Calculated properties

Q: What does DFT (r2SCAN) give for Ag substituting for Pd in Pd2Si (space group Fm-3m) (1 in 16) (remark: doubtful: the average over energy may be far from the value at the Fermi level itself, and can even change the other way)?
A: The DOS near E$_{F}$ (about ±0.4 eV) is 0.460 states/eV per atom.

Task: estimate the DFT-PBE result for Na2HCl (space group C2/m) (under +0.5% of biaxial strain in the (10-10) plane ({211} on the underlying cubic axes)).
Answer: unit-cell parameter a 6.510 Å, unit cell dimension b 3.794 Å and lattice parameter c 6.563 Å

Q: What does DFT-PBEsol give for triclinic MgH$_{2}$MoO$_{5}$ (space group P-1)?
A: The unit-cell parameter a is 5.652 Å, the unit cell dimension b is 5.777 Å and the lattice parameter c is 6.895 Å.
Measurements on MgH2MoO5 (P-1) find a = 5.662, b = 5.861, c = 6.869 Å (diffraction, on the paper's own axes).

Task: estimate the PET-OMat-S (machine-learned potential) result for Pb4Sn2S4TeSe (space group Amm2).
Answer: heat of formation -0.45 eV atom⁻¹

Q: What does DFT (LDA) give for trigonal LaAl$_{2}$Ge$_{2}$ (11-20) (space group P-3m1) (t$_{film}$ = 6.5 Å)?
A: The vacuum work function is 3.89 eV.

Task: estimate the TPSS result for a neutral As-on-Ge antisite (next to 6 Ge) in Ge5As3 (space group Pm-3m) (32-atom cell).
Answer: DOS near E$_{F}$ (about ±0.4 eV) 0.427 states/eV per atom

Task: estimate the SevenNet-0 (machine-learned potential) result for neutral O$_\text{i}$ in monoclinic ordered Sn$_{0.5}$Si$_{0.5}$O$_{2}$ (space group Pc) (24-atom host supercell, chemical potentials taken from the elemental phases).
Answer: defect formation energy 1.51 eV

Task: estimate the PW91 result for In substituting for Al in NiCuAl (space group I4mm) (1 in 9) (remark: doubtful: it includes the strain energy of another functional's geometry).
Answer: substitutional energy 1.64 eV

Q: What does RPBE give for neutral V$_\text{Sb}$ (next to 4 Ga) in orthorhombic ordered In$_{0.25}$Ga$_{0.75}$Sb (space group Amm2) (32-atom host supercell, chemical potentials taken from the elemental phases) (remark: doubtful: it includes the strain energy of another functional's geometry)?
A: The defect formation energy is 2.63 eV.

Task: estimate the vdW-DF result for neutral V$_\text{Mg}$ (site 2 of 9) in monoclinic Mg$_{17}$Tl$_{6}$Al$_{6}$ (space group C2) (29-atom host supercell, chemical potentials taken from the elemental phases) (remark: doubtful: it includes the strain energy of another functional's geometry).
Answer: defect formation energy -0.13 eV

Q: What does PBE+D3 give for zinc-blende AlAs (110) (t$_{film}$ = 6.1 Å)?
A: The calculated minimum vertical band gap is 0.559 eV.
In the lab, bulk AlAs (zincblende, F-43m) shows a smallest direct gap of 3.02 eV (300 K).

Q: What does DFT (LDA) give for tetragonal NdB$_{4}$C$_{2}$ (space group P4/mmm)?
A: The V/N is 8.9 Å³ per atom.